Calculated properties

Li2Ag4ZnPb [R-3m], -3.6% biaxial strain in the (0001) plane, other dimensions held by RPBE+D3+SOC => D(E) averaged from about 0.2 eV below to about 0.2 eV above E_F 0.270 states/eV per atom
hexagonal Pd2CuIn [P-6m2], at 4 GPa by GGA-PBE => D(E) averaged from about 0.2 eV below to about 0.2 eV above E_F 0.520 states/eV per atom
tetragonal Sc2V2GeSi [P4mm], +1% [100] uniaxial strain by GGA-PBE => D(E) averaged from about 0.2 eV below to about 0.2 eV above E_F 0.890 states/eV per atom, near-E_F spin polarization 4.97 %, maximum local spin moment 0.172 μB, strain energy per atom -0.058 meV per atom, uniaxial stress (tension positive) -0.285 GPa
PtCoOSe [R3m], +1.5% uniaxial strain along [11-20] by GGA-PBE (remark: doubtful) => D(E) averaged from about 0.2 eV below to about 0.2 eV above E_F 0.450 states/eV per atom
Mn3InO6 [R3] by DFT-LDA (remark: not the ground state) => D(E) averaged from about 0.2 eV below to about 0.2 eV above E_F 0.313 states/eV per atom, near-E_F spin polarization 99.69 %, maximum local spin moment 4.073 μB
CuFe [P-6m2], -1% biaxial strain in the (10-10) plane by GGA-PBE => D(E) averaged from about 0.2 eV below to about 0.2 eV above E_F 0.764 states/eV per atom, Fermi velocity averaged over the Fermi surface 3.790 10⁵ m/s, near-E_F spin polarization -44.62 %, maximum local spin moment 2.441 μB, strain energy per atom 1.031 meV per atom, avg. in-plane stress (+ = tension) -1.443 GPa [lab value: unstrained Fe0.5Cu0.5 (alloy, Fm-3m): ordered moment 2.35 μB (for Fe, low-temperature saturation magnetization)]
hexagonal platinum monogermanide [P6_3mc] by WC => D(E) averaged from about 0.2 eV below to about 0.2 eV above E_F 0.420 states/eV per atom, Fermi velocity averaged over the Fermi surface 3.925 10⁵ m/s
monoclinic AlSbP2Br2 [P2/m] by PBE+D3(BJ) => D(E) averaged from about 0.2 eV below to about 0.2 eV above E_F 0.233 states/eV per atom
monoclinic ZrTiSi2 [P2_1/m] by GGA-PBE => D(E) averaged from about 0.2 eV below to about 0.2 eV above E_F 0.313 states/eV per atom
rhombohedral CdGePSb [R3m] by GGA-PBEsol => D(E) averaged from about 0.2 eV below to about 0.2 eV above E_F 0.520 states/eV per atom, Fermi velocity averaged over the Fermi surface 3.703 10⁵ m/s
orthorhombic Ru2NiAl3 [Cmmm] by GGA-PBE (remark: doubtful: the average over energy may be far from the value at the Fermi level itself, and can even change the other way) => D(E) averaged from about 0.2 eV below to about 0.2 eV above E_F 0.251 states/eV per atom
bcc magnesium by GGA-PBE => D(E) averaged from about 0.2 eV below to about 0.2 eV above E_F 0.429 states/eV per atom
orthorhombic W5Co [Cmmm], at 7.5 GPa by WC => D(E) averaged from about 0.2 eV below to about 0.2 eV above E_F 0.900 states/eV per atom, near-E_F spin polarization -18.38 %, maximum local spin moment 1.195 μB
CsCl-type cobalt monosilicide [Pm-3m] by GGA-PBE => D(E) averaged from about 0.2 eV below to about 0.2 eV above E_F 0.810 states/eV per atom, Fermi velocity averaged over the Fermi surface 2.550 10⁵ m/s, near-E_F spin polarization -56.60 %, maximum local spin moment 0.630 μB, ΔE (vs. P213 phase) 205.8 meV per atom
L12-ordered Cu3Ag by DFT-LDA => D(E) averaged from about 0.2 eV below to about 0.2 eV above E_F 0.281 states/eV per atom
rhombohedral AgZn [R-3m] by GGA-PBE => D(E) averaged from about 0.2 eV below to about 0.2 eV above E_F 0.273 states/eV per atom